{"formula": "Co3NiSi8", "sg": "C2/m", "xc": "PET-OMat-S (machine-learned potential)", "volume [Å³ per atom]": 12.8}
{"formula": "Sr2Zr2P3Cl3", "sg": "Amm2", "xc": "DFT-PBE", "density [g/cm³]": 3.685, "mean distance to the nearest neighbour [Å]": 2.672, "lattice constant a [Å]": 6.162, "lattice constant b [Å]": 6.225, "lattice constant c [Å]": 13.09, "mean distance from the P site to its first shell of neighbours [Å]": 2.498}
{"formula": "TiPd2Zn", "sg": "P4/mmm", "case": "+2% biaxial strain in the (001) plane", "xc": "DFT-PBEsol", "lattice constant a [Å]": 3.284, "lattice constant c [Å]": 5.524, "density [g/cm³]": 9.088, "mean distance to the nearest neighbour [Å]": 2.701, "shortest distance from Zn to its first shell of neighbours [Å]": 2.700, "longest distance from Zn to its first shell of neighbours [Å]": 2.762}
{"formula": "trigonal SnReSe4", "sg": "P-3m1, trigonal", "case": "at 2 GPa", "xc": "DFT (LDA)", "calculated band gap [eV]": 0.00}
{"formula": "rhombohedral Sc4CdAs4S", "sg": "R3m, rhombohedral", "xc": "PET-OMat-S+D3(BJ) (machine-learned potential)", "formation energy [eV per atom]": -0.78}
{"formula": "CdI2-type MgI2", "case": "+1% biaxial strain in the (0001) plane", "measured": "unstrained MgI2 (P-3m1): volume 34.18 Å³/atom (150 K, diffraction)", "xc": "CHGNet 0.3.0+D3(BJ) (machine-learned potential)", "volume [Å³ per atom]": 33.5}
{"formula": "trigonal TiO2", "sg": "P3221, trigonal", "case": "-2.4% biaxial strain in the (11-20) plane", "xc": "Buckingham (force field)", "energy relative to the unstrained cell [meV/atom]": 4.218, "mean in-plane stress, positive in tension [GPa]": -1.260}
{"formula": "marcasite FeS2", "sg": "Pnnm, orthorhombic", "xc": "MS2", "hole mass (harmonic mean over directions) [m_e]": 0.936}
{"formula": "hexagonal Al3PAs2", "sg": "P63mc, hexagonal", "xc": "GFN1-xTB (tight binding)", "remark": "without LO-TO splitting", "highest zone-center phonon [cm⁻¹]": 428}
{"formula": "monoclinic BaCaTi2O6", "sg": "Cm, monoclinic", "xc": "DFT-r2SCAN", "volume [Å³ per atom]": 12.2}
{"formula": "KScRu2O6", "sg": "I-42m", "xc": "WC", "volume [Å³ per atom]": 11.3}
{"formula": "rhombohedral TaNb2N3", "sg": "R32, rhombohedral", "case": "-3% biaxial strain in the (0001) plane", "xc": "DFT-PBEsol", "lowest optical phonon at the zone centre (negative if imaginary) [cm⁻¹]": 253.7}
{"formula": "monoclinic MgZn7O8", "sg": "Cm, monoclinic", "case": "+2% uniaxial strain along [100]", "xc": "PBE+D3(BJ)", "hole mass (harmonic mean over directions) [m_e]": 0.585, "energy relative to the unstrained cell [meV/atom]": 1.749, "uniaxial stress, positive in tension [GPa]": 2.473}
{"formula": "monoclinic SiBr3", "sg": "C2/m, monoclinic", "case": "+2.25% shear strain between [100] and [010]", "xc": "DFT-HSE06", "calculated band gap [eV]": 5.11}
{"formula": "layered LiCoO2", "xc": "GW (G₀W₀@PBE)", "calculated smallest direct gap [eV]": 1.919}
{"formula": "B20 MnSi", "case": "+1% biaxial strain in the (001) plane", "measured": "unstrained MnSi (cubic B20, P213): ordered moment 0.4 μB (for Mn, 0 K)", "xc": "TPSS", "density of states within about 0.2 eV of the Fermi level [states/eV per atom]": 0.524, "spin polarisation near the Fermi level [%]": -67.35, "largest spin moment on one atom [μB]": 1.040}
{"formula": "orthorhombic RuCuAl4", "sg": "Cmmm, orthorhombic", "case": "-1.5% biaxial strain in the (100) plane", "xc": "SevenNet-l3i5 (machine-learned potential)", "energy relative to the unstrained cell [meV/atom]": 4.347, "mean in-plane stress, positive in tension [GPa]": -3.409}
{"formula": "cubic Ti3Fe5", "sg": "Im-3m, cubic", "case": "-3% biaxial strain in the (001) plane", "xc": "DFT-PBEsol", "volume [Å³ per atom]": 11.7}
{"formula": "hexagonal NbP", "sg": "P-6m2, hexagonal", "xc": "SCAN", "density of states within about 0.2 eV of the Fermi level [states/eV per atom]": 0.213, "mean Fermi velocity [10⁵ m/s]": 3.499}
{"formula": "tetragonal HfZr3S8", "sg": "I-42m, tetragonal", "case": "at 1.5 GPa", "xc": "DFT-PBE", "lattice constant a [Å]": 6.213, "lattice constant c [Å]": 12.78, "density [g/cm³]": 4.772, "mean distance to the nearest neighbour [Å]": 2.512, "shortest distance from S to its first shell of neighbours [Å]": 2.449, "longest distance from S to its first shell of neighbours [Å]": 2.728}
{"formula": "monoclinic IrPt2NiSi4", "sg": "Pm, monoclinic", "xc": "MACE-MPA-0 (machine-learned potential)", "volume [Å³ per atom]": 14.3}
{"formula": "trigonal CaSnMoO6", "sg": "P312, trigonal", "xc": "DFT-PBEsol", "electron effective mass [electron masses]": 0.69}
{"formula": "orthorhombic Hf3ZrO8", "sg": "Amm2, orthorhombic", "case": "+1% uniaxial strain along [001]", "xc": "MACE-MPA-0 (machine-learned potential)", "energy relative to the unstrained cell [meV/atom]": 0.883, "uniaxial stress, positive in tension [GPa]": 2.440}
{"formula": "monoclinic HfTi7Si8", "sg": "Cm, monoclinic", "case": "-0.8% uniaxial strain along [010]", "xc": "DFT-r2SCAN", "calculated band gap [eV]": 0.00}